Simulation summary

Measurements on Fe3Ge (Pm-3m) find an ordered moment of 2.2 μB (for Fe, by magnetisation measurements). Within r²SCAN, L12 Fe3Ge is found to have a density of states within about 0.2 eV of the Fermi energy of 0.455 states/eV per atom, a ⟨vF⟩ of 4.882 10⁵ m/s, a spin polarisation near the Fermi level of 4.88 % and a largest local spin magnetic moment μ_spin of 2.620 μ_B.

orthorhombic ZrHfNbN3 [Imm2] was studied in PW91, where its density of states within about 0.2 eV of the Fermi energy equals 0.325 states/eV per atom.

cubic NbCo3 [Pm-3m] (lattice fixed to that of NbRu3) was studied in LDA, where its density of states within about 0.2 eV of the Fermi energy equals 1.111 states/eV per atom, its ⟨vF⟩ equals 2.005 10⁵ m/s, its spin polarisation near the Fermi level equals -83.02 % and its largest local spin magnetic moment μ_spin equals 0.781 μ_B.

Within PBE, Ni3Cu3Sn2 [Pm] (at 6 GPa) is found to have a density of states within about 0.2 eV of the Fermi energy of 0.489 states/eV per atom.

Within PW91, tetragonal Cs2LiAsI6 [P4/mmm] is found to have a density of states within about 0.2 eV of the Fermi energy of 0.336 states/eV per atom.

Within PBE, hcp Y (at p = 1.5 GPa) is found to have a density of states within about 0.2 eV of the Fermi energy of 1.954 states/eV per atom.

Within PBEsol, hexagonal MnCo [P-6m2] (ε_[0001] = +1.5%, uniaxial) is found to have a density of states within about 0.2 eV of the Fermi energy of 1.335 states/eV per atom, a ⟨vF⟩ of 3.155 10⁵ m/s, an energy relative to the unstrained structure of 3.545 meV per atom and an applied uniaxial stress (σ > 0 for tension) of 7.598 GPa.

Within PBE+D3(BJ), tetragonal HfSiTe [P4/nmm] (ε_[110] = +1.5%, uniaxial) is found to have a density of states within about 0.2 eV of the Fermi energy of 0.154 states/eV per atom, an energy relative to the unstrained structure of 2.591 meV per atom and an applied uniaxial stress (σ > 0 for tension) of 2.561 GPa.

Within rev-vdW-DF2, hexagonal SbTaP2I2 [P-6m2] is found to have a density of states within about 0.2 eV of the Fermi energy of 0.463 states/eV per atom.

orthorhombic Au2SiPSb [Amm2] was studied in PBEsol, where its density of states within about 0.2 eV of the Fermi energy equals 0.388 states/eV per atom.

Within rVV10, rhombohedral HgAlO2 [R-3m] (at p = 8 GPa) is found to have a density of states within about 0.2 eV of the Fermi energy of 0.325 states/eV per atom and a ⟨vF⟩ of 3.922 10⁵ m/s.

Within r²SCAN, tetragonal Pb2FeSnO6 [P4/mmm] (remark: doubtful) is found to have a density of states within about 0.2 eV of the Fermi energy of 0.072 states/eV per atom and a spin polarisation near the Fermi level of 39.57 %.

Within r²SCAN, an ultrathin sheet of WTe2 is found to have a density of states within about 0.2 eV of the Fermi energy of 0.125 states/eV per atom.

Within PBEsol, HfTa2NbC4 [P2/m] (+3% shear strain between [010] and [001]) (remark: doubtful: a label or description may not fit the structure that was computed) is found to have a density of states within about 0.2 eV of the Fermi energy of 0.313 states/eV per atom, an energy relative to the unstrained structure of 7.082 meV per atom and a shear stress τ of 6.664 GPa.

tetragonal GeBiInSe4 [I-4m2] was studied in PBEsol (remark: doubtful), where its density of states within about 0.2 eV of the Fermi energy equals 0.135 states/eV per atom.

Within r2SCAN+rVV10, NbWN2I2 [Cm] is found to have a density of states within about 0.2 eV of the Fermi energy of 0.271 states/eV per atom.

Within optB86b-vdW, tetragonal TlGaSeTe [P4mm] is found to have a density of states within about 0.2 eV of the Fermi energy of 0.411 states/eV per atom and a ⟨vF⟩ of 6.416 10⁵ m/s.

Within PBEsol, tetragonal Co2IrPd2Si5 [P4mm] is found to have a density of states within about 0.2 eV of the Fermi energy of 0.577 states/eV per atom.

rhombohedral GeSb2S4 [R-3m] ((0001)-plane biaxial strain: +1%, cell clamped out of plane) was studied in r²SCAN, where its density of states within about 0.2 eV of the Fermi energy equals 0.373 states/eV per atom.

monoclinic TiTa2NbC4 [Cm] (biaxially strained by +1.5% in the (010) plane) was studied in PBE, where its density of states within about 0.2 eV of the Fermi energy equals 0.321 states/eV per atom, its energy relative to the unstrained structure equals 9.786 meV per atom and its average in-plane normal stress (+ tensile, − compressive) equals 9.236 GPa.

trigonal Pb2HgSeTe2 [P-3m1] was studied in PBEsol (remark: doubtful), where its density of states within about 0.2 eV of the Fermi energy equals 0.105 states/eV per atom.

trigonal CoRu2 [P-3m1] (lattice fixed to that of CoAl2) was studied in r²SCAN, where its density of states within about 0.2 eV of the Fermi energy equals 1.122 states/eV per atom, its ⟨vF⟩ equals 4.379 10⁵ m/s, its spin polarisation near the Fermi level equals -18.73 % and its largest local spin magnetic moment μ_spin equals 1.989 μ_B.

Within PBE, hexagonal BaAlGe [P-6m2] (biaxially strained by +2.25% in the (0001) plane) is found to have a density of states within about 0.2 eV of the Fermi energy of 0.563 states/eV per atom, a ⟨vF⟩ of 4.682 10⁵ m/s, an energy relative to the unstrained structure of 9.311 meV per atom and an average in-plane normal stress (+ tensile, − compressive) of 2.195 GPa.

Within r²SCAN, hexagonal TaVCo6 [P-6m2] (at p = 12 GPa) is found to have a density of states within about 0.2 eV of the Fermi energy of 0.758 states/eV per atom.